Computed values

| crystal | space group | system | measured | functional | remark | result |
|---|---|---|---|---|---|---|
| HgBr2 | P-3m1 | sheet, 4 layers | - | mBEEF | - | electron affinity 5.30 eV |
| SnAgSc | P6_3mc | - | SnAgSc (P-62m): volume 20.94 Å³/atom (293 K, diffraction) | PET-MAD-S 1.6 (machine-learned potential) | - | volume 21.5 Å³/atom |
| AlScN2 | P4mm | Zr_Sc defect (site 1 of 3), 1 in 12 | - | r2SCAN+D3(BJ)-ATM | - | calculated gap between filled and empty levels 0.000 eV |
| Al3Zn4AuLa2 | P-4m2 | Sn_Al defect (5-fold site), 1 in 12 | - | DFT-r2SCAN | - | lattice constant a 4.358 Å; lattice constant c 10.67 Å; mean distance from the doped site to its 5 nearest neighbours 2.697 Å; change in volume per atom 0.978 % |
| Sn3GaMg4Ba2 | C222 | Al_Mg defect (site 2 of 3), 1 in 12 | - | PET-OMAD-S (machine-learned potential) | - | substitution energy 0.35 eV |
| YSeO3F | P2_1/m | As_O defect (3-fold site), 16.7% As | - | DFT-r2SCAN | - | calculated widest gap near the Fermi level 2.189 eV; calculated gap between filled and empty levels 0.000 eV |
| Ag2Sb2Se5S | Cm | - | - | DFT-PBEsol | - | volume 26.3 Å³/atom |
| NiIr4La2Ge3 | P-4m2 | In_Ir defect (site 1 of 3), 1 in 12 | - | DFT-HSE06 | - | substitution energy 2.20 eV |
| Hg4Zn3STe6 | Cm | - | - | DFT-PBEsol | - | calculated band gap 0.00 eV |
| Pt3Te8 | R-3 | - | - | OFR2 | doubtful: it includes the strain energy of another functional's geometry | formation energy -0.27 eV/atom |
| SnZnCa | Pnma | (001) face, 7.9 Å film | - | DFT-r2SCAN | - | work function 2.53 eV |
| Al3InPAs3 | P3m1 | (11-20) face, 10.1 Å film | - | DFT (LDA) | doubtful: it includes the strain energy of another functional's geometry | surface energy 0.74 J/m2 |
| TaNaN2 | I-42d | - | - | DFT-PBEsol | - | bulk modulus 69 GPa |
| Bi2O2Te (bismuth oxytelluride) | I4/mmm | - | - | DFT (LDA) | - | density of states within about 0.4 eV of the Fermi level 0.075 states/eV per atom |
| Mg4Au3Bi | R-3m | - | - | MACE-MPA-0 (machine-learned potential) | - | elastic constant C44 14.04 GPa; Poisson's ratio (Hill average) 0.373 |
| TaRb3Se3Te | Cmc2_1 | - | - | DFT-HSE06 | - | calculated band gap 2.71 eV |